First-principles data

Formula; Symmetry; Case; Method; Remark; Result; observed
ScAu₃Al₂; P4/mmm; -; GGA-PBEsol; without LO-TO splitting; highest phonon wavenumber at q = 0 (without LO–TO splitting) 251 1/cm; -
V₅Cu; Cmmm; -; rev-vdW-DF2; -; formation energy 0.08 eV/atom; -
germanium monoxide; P2₁3; -; HSE; -; cell volume per atom 14.4 Å^3/atom; -
AlGeP; R3m; -; r²SCAN; -; cell volume per atom 21.3 Å^3/atom; -
Ga₄BSb₅; Imm2; -; r²SCAN; without LO-TO splitting; highest phonon wavenumber at q = 0 (without LO–TO splitting) 526 1/cm; -
MgZn₃S₄; P-43m; -; M06-HF; -; computed energy band gap 8.44 eV; Zn0.75Mg0.25S (alloy, P63mc): band gap 3.95 eV (film, 300 K, optical transmission)
Al₄P₃As; P-4m2; -; revTPSS; -; formation energy -0.55 eV/atom; -
MnCoNiTl; F-43m; -; r²SCAN; -; cell volume per atom 14.1 Å^3/atom; -
HfAs₂O₆F₂; P-3m1; lattice parameters set to HfP₂O₆F₂ values; rVV10; "doubtful: two programs disagree under rVV10; without LO-TO splitting"; highest phonon wavenumber at q = 0 (without LO–TO splitting) 1032 1/cm; -
Mn₂InSn; P4/mmm; -; GGA-PBEsol; not the ground state; net magnetization 1.47 μB/atom; -
AlB₄P₃As₂; R3m; at 3 GPa; r²SCAN; without LO-TO splitting; highest phonon wavenumber at q = 0 (without LO–TO splitting) 785 1/cm; -
Zr₂Sn; I4/mmm; -; HSE; -; computed energy band gap 0.00 eV; -
Pt₃TeSe₅; R3; -; r2SCAN+rVV10; -; density of states within about 0.2 eV of the Fermi energy 0.212 states/eV per atom; -
TlSiS₃; P-31m; -; vdW-DF3-opt1; -; cell volume per atom 22.3 Å^3/atom; -
Ge₃Si; P3m1; ε_biax = +1% in the (0001) plane; GFN1-xTB (tight binding); -; "E(ε) − E(0) 2.234 meV atom⁻¹; direction-averaged in-plane stress σ_ip (positive for tension) 1.478 GPa"; -
Y₂CoPtB; P4/mmm; +3% biaxial strain in (110), no Poisson relaxation; HSE; -; "density of states within about 0.2 eV of the Fermi energy 0.455 states/eV per atom; E(ε) − E(0) 27.19 meV atom⁻¹; direction-averaged in-plane stress σ_ip (positive for tension) 7.417 GPa"; -
Zr3In2Al; P4/mmm; -; GGA-PBEsol; -; bulk modulus B_0 106 GPa; -
ZrTaC; R3m; -; GGA-PBEsol; -; bulk modulus B_0 184 GPa; -
titanium diselenide; P6₃mc; ε_biax = -0.8% in the (0001) plane; r2SCAN+D3(BJ); -; cell volume per atom 21.9 Å^3/atom; unstrained TiSe2 (P-3m1): volume 21.80 Å³/atom (diffraction)
Sr₂AgGa; Fm-3m; -; DFT-LDA; -; bulk modulus B_0 39 GPa; -
CoPdNi₄; P3m1; -; GGA-PBEsol; -; "density of states within about 0.2 eV of the Fermi energy 1.399 states/eV per atom; electron spin polarization in an energy window around E_F -74.37 %; VRH shear modulus G 100.4 GPa; aggregate Young's modulus Y (VRH) 261.9 GPa; single-crystal elastic constant C11 388.6 GPa; single-crystal elastic constant C12 155.9 GPa"; -
MgZr₂Si; P4/mmm; -; SG4; -; formation energy -0.34 eV/atom; -
MgCdZnTe₂Se; C2; -; HSE; -; computed energy band gap 2.09 eV; -
Ti2S2SeTe; P3m1; -; r2SCAN+D3(BJ); -; minimum optical phonon frequency ω_min at the Γ point (imaginary modes negative) 32.93 1/cm; -
In₂NAs; Pmc2₁; lattice parameters set to In₂NP values; HSE; -; computed energy band gap 0.00 eV; -
Ba₂AuCu; Fm-3m; lattice parameters set to Ca₂AuCu values; vdW-DF-cx; -; "density of states within about 0.2 eV of the Fermi energy 0.738 states/eV per atom; average v_F 5.430 10⁵ m/s"; -
Pt₂Fe₇; P-31m; -; GGA-PBEsol; doubtful: the cells may be in different spin or electronic states, so their differences needn't come from the stated change; cell volume per atom 12.5 Å^3/atom; -
LuCu₂O₄; I4₁/a; -; r²SCAN; -; "density of states within about 0.4 eV of the Fermi energy 0.242 states/eV per atom; electron spin polarization in an energy window around E_F 90.34 %; ω_max(Γ) of the simulation cell 653.3 1/cm; maximum spin magnetic moment on a single atom 0.343 Bohr magnetons"; -
V₃Ag; Cmmm; -; GGA-PBEsol; -; cell volume per atom 13.9 Å^3/atom; -
L12 HfPt3; Pm-3m; -; r2SCAN+D3(BJ)-ATM+SOC; -; cell volume per atom 16.0 Å^3/atom; HfPt3 (P63/mmc): volume 15.83 Å³/atom (diffraction)
Ba₂Cu₂SSe₂; C2/m; -; vdW-DF-cx; -; effective mass of electrons 0.31 m_e; -
MgHg₂Zn₃Te₆; P3m1; -; GLLB-SC; -; effective mass of electrons 0.06 m_e; -